First-principles data

When Nb2GaC MAX phase (space group No. 194) is calculated with GAM, the density of states within about 0.2 eV of the Fermi energy is 0.402 states/eV per atom.
When TiPt (space group P21/m) is calculated with HSE06, the density of states within about 0.2 eV of the Fermi energy is 0.629 states/eV per atom and the Fermi velocity averaged over the Fermi surface is 4.211 10⁵ m/s.
We ran rSCAN on Au2ZnGeTe4 (space group I-42m) and found that its density of states within about 0.2 eV of the Fermi energy is 0.144 states/eV per atom.
When PbHgSeTe (space group No. 187) (cell parameters taken from SnHgSeTe) is calculated with rVV10, the density of states within about 0.2 eV of the Fermi energy is 0.206 states/eV per atom.
When the lithium magnesium platinum arsenide LiMgPtAs (space group No. 216) (cell parameters taken from LiMgPtSb) is calculated with HSE06, the density of states within about 0.2 eV of the Fermi energy is 0.133 states/eV per atom.
When SrTiPt2Ga intermetallic (space group No. 119) (-0.5% biaxial strain parallel to (001)) is calculated with LAK, the density of states within about 0.2 eV of the Fermi energy is 0.900 states/eV per atom, the E_strained − E_unstrained is 0.482 meV atom⁻¹ and the mean in-plane stress σ∥ (positive = tensile) is -0.730 GPa.
We ran BEEF-vdW on the molybdenum carbide Mo2C (space group No. 164) and found that its density of states within about 0.2 eV of the Fermi energy is 0.505 states/eV per atom and its Fermi velocity averaged over the Fermi surface is 6.039 10⁵ m/s.
We ran BLYP on Heusler TiCo2Al (+3.6% (001) biaxial strain, out-of-plane dimension fixed) and found that its density of states within about 0.2 eV of the Fermi energy is 0.448 states/eV per atom, its Fermi velocity averaged over the Fermi surface is 2.994 10⁵ m/s, its spin polarization ratio near the Fermi energy is 90.45 %, its maximum local spin moment is 0.652 Bohr magnetons, its E_strained − E_unstrained is 34.61 meV atom⁻¹ and its mean in-plane stress σ∥ (positive = tensile) is 11.20 GPa. In experiments on unstrained TiCo2Al (Fm-3m), the ordered moment is 0.35 μB (for Co).
When Ti6CSb (space group No. 148) is calculated with vdW-DF-cx, the density of states within about 0.2 eV of the Fermi energy is 0.708 states/eV per atom.
We ran HSEsol+SOC on the tungsten rhodium carbide W2RhC (space group No. 194) and found that its density of states within about 0.2 eV of the Fermi energy is 0.410 states/eV per atom.
We ran SCAN on Mo2InC (space group P-6m2) and found that its density of states within about 0.2 eV of the Fermi energy is 0.540 states/eV per atom and its Fermi velocity averaged over the Fermi surface is 3.954 10⁵ m/s.
When the barium tantalum oxide BaTaO3 (space group No. 221) is calculated with mBEEF, the density of states within about 0.2 eV of the Fermi energy is 0.237 states/eV per atom.
We ran WC on CdB (space group R-3m) (on the lattice of MgB) and found that its density of states within about 0.2 eV of the Fermi energy is 0.253 states/eV per atom and its Fermi velocity averaged over the Fermi surface is 9.715 10⁵ m/s.
We ran SCAN on TiIrCu2 (space group P4/mmm) and found that its density of states within about 0.2 eV of the Fermi energy is 0.789 states/eV per atom and its Fermi velocity averaged over the Fermi surface is 2.956 10⁵ m/s.
When Ti2PtAl5 intermetallic (space group No. 65) is calculated with HSE06, the density of states within about 0.2 eV of the Fermi energy is 0.305 states/eV per atom.
We ran r2SCAN-L on the scandium gallium oxide Sc3GaO (space group No. 221) and found that its density of states within about 0.2 eV of the Fermi energy is 0.626 states/eV per atom.